Q: What does PBEsol give for ScInN2 (space group R-3m) (biaxially strained by -1.5% in the (0001) plane)?
A: The energy relative to the unstrained cell is 7.685 meV/atom and the mean in-plane stress, positive in tension is -7.004 GPa.

Q: What does PBEsol give for TaPd2Zn (space group P4/mmm)?
A: The lowest optical phonon at the zone centre (negative if imaginary) is 115.8 cm⁻¹, the resistivity from phonons at 300 K (in the basal plane) is 10.97 μΩ cm, the resistivity from phonons at 300 K (along c) is 9.944 μΩ cm, the electron-phonon coupling constant λ is 0.290 and the electrons' mean free path at 300 K is 10.61 nm.

Task: estimate the rSCAN result for YSc2GaN4 (space group Cmmm).
Answer: calculated smallest direct gap 0.888 eV

Q: What does PBEsol give for InS (space group Pnnm)?
A: The static permittivity is 18.8.

Task: estimate the HSE06 result for Ti2Ge (space group I4/mmm) (remark: doubtful: it includes the strain energy of another functional's geometry).
Answer: energy relative to the P-62m structure 74.11 meV/atom

Q: What does PBEsol give for Li4AgAu3S4 (space group C2/m) (remark: doubtful)?
A: The mean electronic relative permittivity is 6.679 and the long-wavelength refractive index (mean over directions) is 2.584.

Task: estimate the SevenNet-0 (machine-learned potential) result for SrTeF6 (space group Fm-3m).
Answer: shear modulus (Hill average) 14.06 GPa, Young's modulus (Hill average) 37.77 GPa, elastic constant C11 106.3 GPa, elastic constant C12 6.94 GPa, elastic constant C44 3.78 GPa and Poisson's ratio (Hill average) 0.343

Task: estimate the r2SCAN+D3(BJ) result for LaFClI (space group R3m) (biaxially strained by -0.75% in the (0001) plane).
Answer: calculated band gap 3.28 eV

Q: What does BLYP give for ScAlN2 (space group Pmmn)?
A: The volume is 10.3 Å³/atom.

Q: What does LDA (VWN) give for LiYTe2 (space group R-3m)?
A: The hole mass (harmonic mean over directions) is 0.468 m_e.

Q: What does PBEsol give for Ti4In2CO (space group P-3m1)?
A: The energy of formation is -1.10 eV/atom.

Q: What does r2SCAN give for MgAg2SnSe4 (space group P-42m) (-3% uniaxial strain along [001])?
A: The volume is 27.2 Å³/atom.

Task: estimate the MACE-MPA-0+D3(BJ) (machine-learned potential) result for P2SSe2 (space group R-3m).
Answer: elastic constant C11 57.27 GPa, elastic constant C12 17.16 GPa, elastic constant C13 12.51 GPa, elastic constant C33 42.16 GPa and elastic constant C44 -0.78 GPa

Task: estimate the HSE06 result for chalcopyrite MgSiP2 (uniaxial strain ε = -2.25% along [001]).
Answer: calculated smallest direct gap 1.871 eV
As measured, unstrained MgSiP2 (chalcopyrite, I-42d) has a band gap of 2.34 eV (UV-vis-NIR transmittance).

Q: What does vdW-DF3-opt2 give for Ba3Sr5Sn16 (space group Pm)?
A: The calculated band gap is 0.00 eV.

Q: What does rVV10 give for ZrPt2S3Se3 (space group P3m1) (remark: doubtful: the gap is so narrow that the bands may be crossed or inverted)?
A: The calculated smallest direct gap is 0.750 eV.

Task: estimate the r2SCAN+rVV10 result for Pb5S3Se2 (space group R-3m) (-1.5% uniaxial strain along [0001]).
Answer: energy relative to the unstrained cell 0.980 meV/atom and uniaxial stress, positive in tension -0.751 GPa

Task: estimate the HSE06 result for SnTiSi2O7 (space group C2).
Answer: calculated band gap 2.62 eV

Task: estimate the HISS result for In2Ga2SbAs3 (space group P4mm).
Answer: calculated band gap 0.00 eV

Task: estimate the MACE-MPA-0 (machine-learned potential) result for CrTiSiC3 (space group P3m1) (on the lattice of WTiSiC3) (remark: without LO-TO splitting).
Answer: top optical phonon 573 cm-1

Task: estimate the HSE06 result for CsAuF6 (space group R-3m) (+1% biaxial strain in the (0001) plane, other dimensions held).
Answer: calculated smallest direct gap 4.765 eV

Task: estimate the PBEsol result for BaSi2 (space group P6/mmm) (uniaxial strain ε = -0.5% along [11-20]) (remark: without LO-TO splitting).
Answer: top optical phonon 440 cm-1
Experimentally, BaSi2 (orthorhombic, Pnma) has a highest zone-centre phonon of 486 cm⁻¹ (film, Raman microscopy).

Q: What does r2SCAN give for LaAlPAs (space group R3m) (remark: doubtful)?
A: The hole mass (harmonic mean over directions) is 1.059 m_e.

Q: What does r2SCAN give for Ag3Zn5 (space group Cmmm)?
A: The volume is 15.2 Å³/atom.